Simulation summary

formula  symmetry  case  theory  remark  result  expt.
ordered W$_{0.5}$Mo$_{0.5}$N  Pnnm  -  PBE  doubtful: the cells may differ in a second way, such as a distortion that only some of them made, so their differences needn't come from the stated change  density 12.62 g/cm^3; ⟨d$_{NN}$⟩ 2.182 Å  -
InS  P-6m2  -  PET-MAD-S 1.6+D3(BJ) (machine-learned potential)  -  V/N 26.2 Å^3/atom  InS (Pnnm): volume = 23.29 Å³/atom (diffraction)
ordered Si$_{0.5}$Sn$_{0.5}$  Cm  +1% biaxial strain in the (001) plane  GFN1-xTB (tight binding)  -  V/N 27.2 Å^3/atom  -
CdHfMoO$_{6}$  P312  -  PET-MAD-S 1.6 (machine-learned potential)  -  bulk modulus 126 GPa  -
SnBiSbTe$_{4}$  -  two-dimensional structure, +1.5% biaxial strain in its plane  PBE0@PBE  -  ionization potential (IP) 5.69 eV  -
NaFeHf2O6  I-42m  -  PET-OMat-S (machine-learned potential)  not the ground state  lowest zone-centre optic mode frequency (negative when imaginary) -236.1 cm^-1  -
low cristobalite (SiO$_{2}$)  -  -  HSE06  -  computed bandgap 7.42 eV  SiO2 (amorphous): band gap = 8.9 eV (approximate)
Cu$_{2}$AgSn  Fm-3m  -  TPSS  -  electronic density of states near the Fermi level (within about 0.2 eV) 0.216 states/eV per atom; average band velocity magnitude at E$_{F}$ 12.32 10⁵ m/s  -
BiSb$_{3}$Se$_{4}$Te$_{2}$  Pm  +2.4% biaxial strain in the (001) plane  PBE+D3(BJ)  -  E(ε) − E(0) 7.268 meV atom⁻¹; average in-plane stress (σ$_{xx}$ + σ$_{yy}$)/2 (tensile > 0) 1.719 GPa  -
NbSeI$_{2}$  -  two-dimensional structure, +2.4% biaxial strain in its plane  PBEsol  -  electron affinity 4.43 eV  -
ordered WS$_{0.75}$Se$_{1.25}$  P3m1  -  GFN1-xTB (tight binding)  -  V/N 18.1 Å^3/atom  -
ordered Cd$_{0.5}$Hg$_{0.5}$Se$_{0.5}$Te$_{0.5}$  P3m1  -  PBE  -  bulk modulus 38 GPa  -
AuCu3-type MgPd$_{3}$  -  -  PBEsol  -  electronic density of states near the Fermi level (within about 0.2 eV) 0.938 states/eV per atom  -
anatase TiO2  I41/amd  -  r2SCAN  -  energy difference ΔE with respect to the P21/c phase -40.72 meV atom⁻¹  -
ordered MgSe$_{0.4}$Te$_{0.6}$  C2/m  +3.38% shear strain between [100] and [010]  PBE  doubtful  orientationally averaged electronic relative permittivity ε$_{r}$,∞ 8.024; directionally averaged long-wavelength refractive index 2.833  -
SnAs$_{2}$S$_{2}$Te$_{2}$  I-4m2  -  LDA  -  electronic density of states near the Fermi level (within about 0.2 eV) 0.579 states/eV per atom  -